First-principles data

## trigonal Ge₃As₄ (P31c, trigonal), point defect O_As (site 2 of 4), 1 in 16
PBEsol results
unit-cell edge length a: 10.23 angstrom
lattice parameter c: 7.429 angstrom
average distance from the impurity site to the 3 nearest atoms: 1.982 angstrom
volume change per atom: -0.997 %

## PdTeSe (P3m1)
r2SCAN results
unit-cell edge length a: 3.923 angstrom
lattice parameter c: 5.075 angstrom
ρ: 7.685 g/cm^3
⟨d_NN⟩: 2.617 angstrom
shortest nearest-neighbor distance: 2.594 angstrom

## trigonal HfO₂ (hafnium(IV) oxide) (P3̄m1, trigonal), point defect F_O, 1 in 18
PBE+D3(BJ) results
unit-cell edge length a: 3.244 angstrom
lattice parameter c: 4.496 angstrom
average distance from the impurity site to the 3 nearest atoms: 2.274 angstrom
volume change per atom: -2.006 %

## cubic ordered Sn₀.₅Ge₀.₅ (F4̄3m, cubic)
PBE results
unit-cell edge length a: 6.220 angstrom

## monoclinic Cu₂In₂SSe₃ (C2, monoclinic), point defect As_Se (site 2 of 2), 16.7% As
PBE results
unit-cell edge length a: 12.97 angstrom
b-axis length: 5.773 angstrom
lattice parameter c: 5.785 angstrom
average distance from the impurity site to the 4 nearest atoms: 2.500 angstrom
volume change per atom: -0.114 %

## orthorhombic SbSeI (antimony selenide iodide) (Pnma, orthorhombic), point defect Te_I, 1 in 8
PBE+D3(BJ) results
unit-cell edge length a: 8.624 angstrom
b-axis length: 4.106 angstrom
lattice parameter c: 10.31 angstrom
average distance from the impurity site to the 2 nearest atoms: 3.018 angstrom
volume change per atom: -0.907 %

## In3B2AlSb6 (P2), Ge substituting for Sb (next to 1 B), 1 in 12
r2SCAN results
unit-cell edge length a: 5.912 angstrom
b-axis length: 6.224 angstrom
lattice parameter c: 9.368 angstrom
mean distance between the dopant and the closest atom: 2.152 angstrom
volume change per atom: -2.099 %

## CdFeCl4 (C2/m)
rev-vdW-DF2 results
unit-cell edge length a: 11.73 angstrom
b-axis length: 3.652 angstrom
lattice parameter c: 6.514 angstrom
ρ: 3.760 g/cm^3
⟨d_NN⟩: 2.506 angstrom
angle between the a and c axes of the conventional cell: 100.9 °

## tetragonal InBi (indium monobismuthide) (P4/nmm, tetragonal), point defect Ge_In, 6.25% Ge
PBEsol results
unit-cell edge length a: 4.909 angstrom
lattice parameter c: 4.822 angstrom
average distance from the impurity site to the 12 nearest atoms: 3.422 angstrom
volume change per atom: -0.322 %

## cubic TaV₄Mo (F4̄3m, cubic)
PBEsol results
unit-cell edge length a: 6.992 angstrom

## monoclinic Ge₂SiN₄ (P2₁/m, monoclinic), point defect C_N (site 3 of 4), 1 in 16
PBE results
unit-cell edge length a: 7.986 angstrom
b-axis length: 3.062 angstrom
lattice parameter c: 7.977 angstrom
average distance from the impurity site to the 3 nearest atoms: 1.864 angstrom
volume change per atom: 1.145 %

## fcc zirconium
PBEsol results
unit-cell edge length a: 4.464 angstrom
ρ: 6.811 g/cm^3
⟨d_NN⟩: 3.157 angstrom
shortest nearest-neighbor distance: 3.157 angstrom
lab value: Zr (hcp, P63/mmc): density 6.53 g/cm³ (298 K, uncertain)

## tetragonal WMoCuAl₅ (P4/mmm, tetragonal), point defect Hf_Mo, 1 in 4
PBE results
unit-cell edge length a: 3.798 angstrom
lattice parameter c: 8.359 angstrom
average distance from the impurity site to the 12 nearest atoms: 2.855 angstrom
volume change per atom: 1.881 %

## alpha-V2O5 (Pmmn)
PBEsol results
unit-cell edge length a: 3.549 angstrom
b-axis length: 11.56 angstrom
lattice parameter c: 4.339 angstrom
ρ: 3.394 g/cm^3
⟨d_NN⟩: 1.691 angstrom
shortest nearest-neighbor distance: 1.578 angstrom
lab value: a = 3.571, b = 11.544, c = 4.383 Å (diffraction, on the paper's own axes), density 3.4 g/cm³ (α)

## LiTi3S6 (P-3m1), P substituting for S (site 2 of 3), 1 in 18
PBE+D3(BJ) results
unit-cell edge length a: 3.358 angstrom
lattice parameter c: 17.01 angstrom
average distance from the impurity site to the 3 nearest atoms: 2.441 angstrom
volume change per atom: -1.108 %

## NbCoCu (Imma), Mn substituting for Nb, 12.5% Mn
PBEsol results
unit-cell edge length a: 4.675 angstrom
b-axis length: 4.818 angstrom
lattice parameter c: 6.722 angstrom
average distance from the impurity site to the 16 nearest atoms: 2.791 angstrom
volume change per atom: -1.063 %